With DFT (PBEsol), we obtain for thortveitite-type Mg2As2O7 in C2/m (-1.6% uniaxial strain along [100]) a lattice parameter a of 6.370 Å, a unit-cell parameter b of 8.665 Å, a cell length c of 4.815 Å, a calculated density of 3.966 g/cm3, a mean nearest-neighbour (NN) spacing of 1.766 Å and a shortest Mg–X distance (X in the first shell) of 2.041 Å. When Mg2As2O7 (C2/m) is measured, a = 6.567, b = 8.524, c = 4.739 Å (X-ray diffraction, on the paper's own axes). When unstrained Mg2As2O7 (thortveitite type, C2/m) is measured, the density is 3.982 g/cm³ (directly measured density).

Calculations on Y6ScGaN8 in C2/m with DFT (PBEsol) yield a lattice parameter a of 21.86 Å, a unit-cell parameter b of 3.347 Å, a cell length c of 5.865 Å, a calculated density of 5.915 g/cm3, a mean nearest-neighbour (NN) spacing of 2.336 Å and an interaxial angle β in the conventional cell of 95.95 °.

With DFT (PBE), we obtain for CuBiAsCl in R3m (at 1 GPa) a lattice parameter a of 3.931 Å, a cell length c of 24.79 Å, a calculated density of 5.750 g/cm3 and a mean nearest-neighbour (NN) spacing of 2.464 Å.

With DFT (PBEsol), we obtain for Nb₂AsP in Cm a lattice parameter a of 11.92 Å, a unit-cell parameter b of 3.383 Å, a cell length c of 10.12 Å, a calculated density of 7.419 g/cm3, a mean nearest-neighbour (NN) spacing of 2.537 Å and an interaxial angle β in the conventional cell of 106.3 °.

Calculations on NbPSe in Immm (+1% uniaxial strain along [010]) with DFT (PBEsol) yield a lattice parameter a of 3.418 Å, a unit-cell parameter b of 4.854 Å, a cell length c of 12.37 Å, a calculated density of 6.567 g/cm3, a mean nearest-neighbour (NN) spacing of 2.522 Å and a shortest P–X distance (X in the first shell) of 2.294 Å. Experimentally, NbPSe (Immm) has a = 3.462, b = 4.821, c = 12.33 Å (diffraction, on the paper's own axes).

Calculations on Ti5Ga4 in P63/mcm (-2.4% biaxial strain in the (0001) plane) with r2SCAN meta-GGA yield a lattice parameter a of 7.635 Å, a cell length c of 5.475 Å, a calculated density of 6.227 g/cm3, a mean nearest-neighbour (NN) spacing of 2.610 Å, a shortest Ga–X distance (X in the first shell) of 2.573 Å and a d_max from Ga to its first coordination shell of 2.823 Å. When unstrained Ti5Ga4 (Ti5Ga4 type, P63/mcm) is measured, a = 7.861, c = 5.452 Å.

Calculations on Fe2CoNi in Pmma (+3% biaxial strain in the (010) plane) with DFT (PBEsol) (remark: doubtful) yield a lattice parameter a of 5.107 Å, a unit-cell parameter b of 3.338 Å, a cell length c of 10.23 Å and a d_max from Fe to its first coordination shell of 2.568 Å.

Calculations on NbSiC₂ in P6₃mc with DFT (PBE) yield a lattice parameter a of 3.223 Å, a cell length c of 11.05 Å, a calculated density of 4.842 g/cm3 and a mean nearest-neighbour (NN) spacing of 1.966 Å.

With r2SCAN meta-GGA, we obtain for CaF2-type platinum dialuminide a lattice parameter a of 5.904 Å, a calculated density of 8.037 g/cm3 and a mean nearest-neighbour (NN) spacing of 2.557 Å. Experimentally, it has a = 5.92 Å (cF12) and a density of 7.963 g/cm³ (X-ray).

Calculations on Pd2Ni6Ge7Si in Pm (+0.5% biaxial strain in the (001) plane) with r2SCAN meta-GGA yield a lattice parameter a of 5.465 Å, a unit-cell parameter b of 3.466 Å, a cell length c of 11.74 Å, a calculated density of 8.225 g/cm3, a mean nearest-neighbour (NN) spacing of 2.353 Å and a shortest Ni–X distance (X in the first shell) of 2.234 Å.

With r2SCAN+D3(BJ), we obtain for SnGeSe₄ in P3̄m1 a lattice parameter a of 3.712 Å, a cell length c of 12.35 Å, a calculated density of 5.717 g/cm3, a mean nearest-neighbour (NN) spacing of 2.637 Å, a shortest Sn–X distance (X in the first shell) of 2.682 Å and a d_max from Sn to its first coordination shell of 2.682 Å.

With DFT (PBEsol), we obtain for BaCd₂S₃ in Cmmm a lattice parameter a of 5.199 Å, a unit-cell parameter b of 15.07 Å, a cell length c of 4.139 Å, a calculated density of 4.693 g/cm3 and a mean nearest-neighbour (NN) spacing of 2.626 Å.

Calculations on Ba2ZrTiO6 in P4/mmm (+2% biaxial strain in the (001) plane) with DFT (PBE) yield a lattice parameter a of 5.947 Å, a cell length c of 4.110 Å, a calculated density of 5.823 g/cm3, a mean nearest-neighbour (NN) spacing of 2.225 Å, a shortest Zr–X distance (X in the first shell) of 2.055 Å and a d_max from Zr to its first coordination shell of 2.165 Å.

With DFT (PBE), we obtain for a two-dimensional (2D) nanosheet of Hf₃S₄Se₂ (in-plane uniaxial ε = +0.5%, ⊥ shortest lattice translation) a lattice parameter a of 3.683 Å, a unit-cell parameter b of 19.21 Å, a mean nearest-neighbour (NN) spacing of 2.575 Å, a thickness between the outermost atoms of 3.288 Å, a shortest Hf–X distance (X in the first shell) of 2.537 Å and a d_max from Hf to its first coordination shell of 2.694 Å.

Calculations on cubic strontium zirconium oxide in Pm3̄m (5 GPa, initial space group Pm-3m) with DFT (PBEsol) yield a lattice parameter a of 4.088 Å, a calculated density of 5.512 g/cm3, a mean nearest-neighbour (NN) spacing of 2.214 Å and a shortest Zr–X distance (X any atom) of 2.044 Å. Measurements on SrZrO3 (cubic perovskite, Pm-3m) at ambient pressure find a = 4.154 Å. Measurements on SrZrO3 (cubic, Pm-3m) at ambient pressure find a density of 5.48 g/cm³ (theoretical (X-ray) density).

Calculations on Ca12GdAl14 in C2/m with PBE+U yield a lattice parameter a of 15.47 Å, a unit-cell parameter b of 9.745 Å, a cell length c of 9.690 Å and an interaxial angle β in the conventional cell of 108.1 °.

Calculations on MnFe2Ni3 in P2/m (-1.5% biaxial strain in the (001) plane) with DFT (PBEsol) yield a lattice parameter a of 4.253 Å, a unit-cell parameter b of 2.425 Å, a cell length c of 6.112 Å, a calculated density of 9.028 g/cm3, a mean nearest-neighbour (NN) spacing of 2.425 Å and a shortest Mn–X distance (X in the first shell) of 2.425 Å.

With r2SCAN meta-GGA, we obtain for In₆P₂As₃Sb in P3m1 a lattice parameter a of 3.979 Å, a cell length c of 20.24 Å, a calculated density of 6.567 g/cm3 and a mean nearest-neighbour (NN) spacing of 2.789 Å.

Calculations on InGaSeTe in R3m ((0001)-plane biaxial strain: -3%) with PBE+D3(BJ) yield a lattice parameter a of 3.929 Å, a cell length c of 25.59 Å, a calculated density of 5.694 g/cm3, a mean nearest-neighbour (NN) spacing of 2.614 Å, a shortest Te–X distance (X in the first shell) of 2.781 Å and a d_max from Te to its first coordination shell of 2.781 Å.

With DFT (PBEsol), we obtain for Ga₄P₂AsSb in I4̄ a lattice parameter a of 5.663 Å, a cell length c of 11.27 Å, a calculated density of 4.938 g/cm3, a mean nearest-neighbour (NN) spacing of 2.406 Å, a shortest As–X distance (X in the first shell) of 2.471 Å and a d_max from As to its first coordination shell of 2.471 Å.

With DFT (PBEsol), we obtain for HfZrO4 in P21/m (-0.5% uniaxial strain along [100]) a lattice parameter a of 5.128 Å, a unit-cell parameter b of 3.572 Å, a cell length c of 7.141 Å, a calculated density of 8.472 g/cm3, a mean nearest-neighbour (NN) spacing of 2.066 Å and a shortest Hf–X distance (X in the first shell) of 2.059 Å.

Calculations on Sn₃SSe₅ in R3 with PBE+D3(BJ) yield a lattice parameter a of 6.602 Å, a cell length c of 17.94 Å, a calculated density of 5.760 g/cm3, a mean nearest-neighbour (NN) spacing of 2.671 Å, a shortest Sn–X distance (X in the first shell) of 2.610 Å and a d_max from Sn to its first coordination shell of 2.735 Å.

Calculations on Ga₃AlN₃P in Cm with DFT (PBEsol) yield a lattice parameter a of 12.32 Å, a unit-cell parameter b of 3.331 Å, a cell length c of 5.747 Å, a calculated density of 4.881 g/cm3, a mean nearest-neighbour (NN) spacing of 1.995 Å and an interaxial angle β in the conventional cell of 116.9 °.

Calculations on Tm₂GdMn₆Ge₆ in I4/mmm with PBE+U yield a lattice parameter a of 3.930 Å and a cell length c of 32.49 Å.

Calculations on HfPtSe₄ in P2/m ((100)-plane biaxial strain: -3%) with PBE+D3(BJ) yield a lattice parameter a of 6.042 Å, a unit-cell parameter b of 3.631 Å, a cell length c of 5.926 Å, a calculated density of 8.816 g/cm3, a mean nearest-neighbour (NN) spacing of 2.568 Å and a shortest Hf–X distance (X in the first shell) of 2.637 Å.

Calculations on Mg₂SnSiN₄ in I4̄ ((001)-plane biaxial strain: +2%) with DFT (PBEsol) yield a lattice parameter a of 4.805 Å, a cell length c of 8.540 Å, a calculated density of 4.235 g/cm3, a mean nearest-neighbour (NN) spacing of 1.892 Å, a shortest Mg–X distance (X in the first shell) of 2.086 Å and a d_max from Mg to its first coordination shell of 2.139 Å.

With PBE+U, we obtain for KNiHf₂F₁₁ in C2/m a lattice parameter a of 9.331 Å, a unit-cell parameter b of 7.012 Å, a cell length c of 7.715 Å and an interaxial angle β in the conventional cell of 114.6 °.

With DFT (PBE), we obtain for SnSi₅C₃Ge₃ in P3m1 (uniaxial [0001] strain of +1%) a lattice parameter a of 3.578 Å, a cell length c of 18.21 Å, a calculated density of 4.218 g/cm3, a mean nearest-neighbour (NN) spacing of 2.088 Å, a shortest C–X distance (X in the first shell) of 1.898 Å and a d_max from C to its first coordination shell of 2.139 Å.

With DFT (PBEsol), we obtain for HfTaC2 in P4/mmm a lattice parameter a of 3.202 Å, a cell length c of 4.516 Å, a calculated density of 13.76 g/cm3 and a mean nearest-neighbour (NN) spacing of 2.258 Å. As measured, Ta0.5Hf0.5C (alloy, rock salt, Fm-3m) has a density of 13.6 g/cm³ (X-ray diffraction).

Calculations on TaW₃Ag in Cm (external pressure of 5 GPa) with r2SCAN meta-GGA yield a lattice parameter a of 13.27 Å, a unit-cell parameter b of 4.554 Å, a cell length c of 2.700 Å, a calculated density of 17.24 g/cm3, a mean nearest-neighbour (NN) spacing of 2.700 Å and a shortest Ag–X distance (X in the first shell) of 2.700 Å.

Calculations on body-centered cubic potassium metal with DFT (PBE) yield a lattice parameter a of 5.283 Å, a calculated density of 0.881 g/cm3, a mean nearest-neighbour (NN) spacing of 4.575 Å and a shortest K–X distance (X any atom) of 4.575 Å. When it is measured, a = 5.225 Å and the density is 0.86 g/cm³ (bcc).

Calculations on Ta₂SiGe in Pmm2 (uniaxial [010] strain of +0.5%) with DFT (PBEsol) yield a lattice parameter a of 3.167 Å, a unit-cell parameter b of 4.068 Å, a cell length c of 4.992 Å, a calculated density of 11.95 g/cm3, a mean nearest-neighbour (NN) spacing of 2.675 Å and a shortest Ta–X distance (X in the first shell) of 2.665 Å.